DFT results

Calculations on BN [F4̄3m] (+1.5% shear strain between [110] and [001]) with SevenNet-l3i5 (machine-learned potential) (remark: without LO-TO splitting) yield a highest zone-center phonon of 820 cm-1. When unstrained BN (zinc blende (cubic), F-43m) is measured, the highest zone-centre phonon is 1056 cm⁻¹ (Raman scattering).

With MACE-MPA-0 (machine-learned potential), we obtain for ZnAg₂GeTe₄ [I4̄] (+3.6% shear strain between [100] and [001]) (remark: without LO-TO splitting) a highest zone-center phonon of 185 cm-1.

With GGA-PBEsol, we obtain for GaN [R3m] (at 7.5 GPa) (remark: without LO-TO splitting) a highest zone-center phonon of 734 cm-1. Experimentally, GaN (F-43m) at ambient pressure has a highest zone-centre phonon of 552 cm⁻¹.

Calculations on Ge2Sn3 [R3m] (+4.5% biaxial strain in the (0001) plane) with r²SCAN (remark: without LO-TO splitting) yield a highest zone-center phonon of 216 cm-1.

With GGA-PBEsol, we obtain for CdGePBi [I2₁2₁2₁] (remark: without LO-TO splitting) a highest zone-center phonon of 319 cm-1.

With GGA-PBEsol, we obtain for Ga3AlAsSb3 [P3m1] (-3% uniaxial strain along [11-20], other dimensions held) (remark: without LO-TO splitting) a highest zone-center phonon of 336 cm-1.

Calculations on 15R-SiC [R3m] (at 10 GPa) with r²SCAN (remark: without LO-TO splitting) yield a highest zone-center phonon of 987 cm-1. In experiments on SiC (15R, R3m) at ambient pressure, the highest zone-centre phonon is 965 cm⁻¹ (Raman).

Calculations on SrAsH [P2₁/m] with PET-OMAD-S (machine-learned potential) (remark: without LO-TO splitting) yield a highest zone-center phonon of 1881 cm-1.

Calculations on InLaMgSr [P4mm] with HSE (remark: without LO-TO splitting) yield a highest zone-center phonon of 178 cm-1.

Calculations on NbTaTi₂C₄ [Pmm2] with GGA-PBEsol (remark: without LO-TO splitting) yield a highest zone-center phonon of 668 cm-1.

With GGA-PBEsol, we obtain for Ag₂Pt₅Pd [Immm] (-1.6% uniaxial strain along [001]) (remark: without LO-TO splitting) a highest zone-center phonon of 223 cm-1.

Calculations on Zn₂RbBO₃Br₂ [R32] with r2SCAN+D4 (remark: without LO-TO splitting) yield a highest zone-center phonon of 1263 cm-1.